r²SCAN gives YbMgSi (space group P6̄2m, no. 189) a formation enthalpy of -0.54 eV/atom. optB86b-vdW gives PbSnF₆ (space group R3̄, no. 148) a mass density of 6.70 g cm⁻³ and a decomposition energy (negative if stable) of -41 meV/atom. Measurements on Bi4O7 (P-1) find a volume of 15.47 Å³/atom (diffraction). r²SCAN gives Bi₄O₇ (space group P1̄, no. 2) a volume of 15.6 Å³ per atom. Experiment gives CsVBr3 (P63/mmc) an ordered moment of 1.8 μB (CsNiCl3 type, for V, extrapolated to 0 K, neutron diffraction). r²SCAN+rVV10 gives CsVBr₃ (space group P6₃/mmc, no. 194) a maximum atomic magnetic moment μ_max of 2.49 μ_B, a magnetization of 0.00 T and an energy change from FM to the most stable non-FM ordering of -122.5 meV per magnetic atom. r²SCAN+rVV10 gives LiH₆AsO₆ (space group P31c, no. 159) a formation enthalpy of -1.31 eV/atom. r²SCAN+rVV10 gives U₂O₃Cl₄ (space group C2/m, no. 12) a mass density of 6.39 g cm⁻³, a decomposition energy (negative if stable) of 70 meV/atom and an E_coh of 5.52 eV/atom. LDA predicts that Ca₃Al₂Ge₃ (space group Cmcm, no. 63) has a volume of 21.2 Å³ per atom. r²SCAN+rVV10 predicts that HgB2S4 (space group Ama2) has a net spin moment of 0.00 Bohr magnetons per atom. PBEsol+DMFT at 600 K with a fixed double counting, paramagnetic predicts that Sc2CrFeSi2 (space group P21/m) (double counting: fixed, kelvin: 600) has a DMFT-calculated electronic gap of the paramagnet of 0.0 eV, a local magnetic moment at long times in dynamical mean-field theory of 2.4 μ_B and an equal-time local moment from DMFT of 3.03 μ_B. r²SCAN+rVV10 predicts that Ba₂Ag₂C₃S₃ (space group R3̄m, no. 166) has a net spin moment of 0.00 Bohr magnetons per atom. PBEsol predicts that Cs₃CuRhO₅ (space group C2/m, no. 12) has a computed band gap of 0.51 eV. r²SCAN predicts that ThMn12-type LuFe₁₂ has a mass density of 8.33 g cm⁻³, a decomposition energy (negative if stable) of 42 meV/atom, an E_coh of 4.62 eV/atom and an electronic DOS g(E_F) of 0.52 per eV per atom.